Compound & Symmetry & lab value & Method & Result \\
\hline
α-Co & P6$_{3}$/mmc & ordered moment = 1.71 μB (powder, for Co) & LAK & spin moment of cobalt 2.07 μB \\
iridarsenite (IrAs$_{2}$) & - & a = 6.055, b = 6.072, c = 6.159 Å (powder, on the paper's own axes) & MS2 & length of lattice vector a 6.029 Å; cell length b 6.053 Å; c 6.143 Å; lattice angle β 113.11 degrees \\
orthorhombic CuGeO$_{3}$ & Pmma & - & DFT (LDA) & static ε$_{r}$ 11.1 \\
GaBr$_{3}$ & P2$_{1}$/c & volume = 32.76 Å³/atom (diffraction) & r²SCANh & V/N 34.9 A^3/atom \\